* tetragonal Bi3S3O2 (I4/mmm), P = 2 GPa: r2SCAN+D3(BJ) volume 20.0 Å³/atom; vs observed: Bi3S3O2 (I4/mmm) at ambient pressure: volume 20.31 Å³/atom (diffraction)